{"compound": "TaZn2N3", "space_group": "Cmc21", "method": "r²SCAN+rVV10", "ΔH_f [eV/atom]": -0.72}
{"compound": "KIn2Sb2", "space_group": "C2/m", "method": "r²SCAN+rVV10", "average volume per atom [Å³ per atom]": 33.7}
{"compound": "Al8Mn4La", "space_group": "I4/mmm", "method": "DFT (r2SCAN)", "average volume per atom [Å³ per atom]": 16.2}
{"compound": "Cu3RbSe2", "space_group": "P-3m1", "method": "hybrid DFT (HSE06)", "average volume per atom [Å³ per atom]": 29.0}
{"compound": "CdCa2As2", "space_group": "Cmc21", "method": "HSE06+D3", "average volume per atom [Å³ per atom]": 23.8, "lab value": "volume = 25.44 Å³/atom (296 K, diffraction)"}
{"compound": "Fe3VSi2", "space_group": "C2/m", "method": "DFT (r2SCAN)", "net magnetic moment μ [Bohr magnetons per atom]": 0.00}
{"compound": "GeVO4", "space_group": "I41md", "method": "DFT (r2SCAN)", "maximum local magnetic moment [Bohr magnetons]": 0.80, "spontaneous magnetization [T]": 0.00, "FM stabilisation energy against the most favourable competing order [meV per magnetic atom]": -4}
{"compound": "Ho2Ni2Al", "space_group": "Immm", "method": "DFT (r2SCAN)", "imaginary part of the interband dielectric function averaged over 800–2500 nm": 37.9, "average 700–1350 nm optical absorption per particle volume for a small spherical nanoparticle in water [μm² per μm³]": 5.4, "average 400–700 nm optical absorption per particle volume for a small spherical nanoparticle in water [μm² per μm³]": 18.7}
{"compound": "InS", "space_group": "Pnnm", "method": "DFT (r2SCAN)", "ρ [g/cc]": 4.91, "energy relative to the most stable decomposition products [meV/atom]": -37, "crystal binding energy relative to isolated atoms [eV/atom]": 3.38, "lab value": "density = 5.2 g/cm³ (orthorhombic, 298 K)"}
{"compound": "GaCoHf4", "space_group": "P4/mcc", "method": "DFT (r2SCAN)", "rigidity modulus [GPa]": 33, "E [GPa]": 92}
{"compound": "ordered BeSiAs0.5P1.5", "space_group": "C2", "method": "DFT (r2SCAN)", "κ_L along a at 300 K (BTE, r2SCAN) [W/(m K)]": 83.96, "κ_ph(300 K) parallel to b from the Peierls–Boltzmann equation at the r²SCAN level [W/(m K)]": 80.41, "r2SCAN BTE lattice thermal conductivity along c at 300 K [W/(m K)]": 85.08, "phonon mean-free-path at a normalised accumulated thermal conductivity of 0.5 at 300 K (Peierls–Boltzmann equation, r²SCAN) [nm]": 558.2, "isotopically pure average lattice thermal conductivity at 300 K (r2SCAN, BTE) [W/(m K)]": 83.27, "4-phonon to total scattering rate ratio τ_4ph⁻¹/τ_tot⁻¹ for heat-carrying modes at 300 K (r2SCAN) [%]": 5}
{"compound": "ordered Ga0.5Al0.5O", "space_group": "R-3m", "method": "DFT (r2SCAN)", "ΔH_f [eV/atom]": -2.41}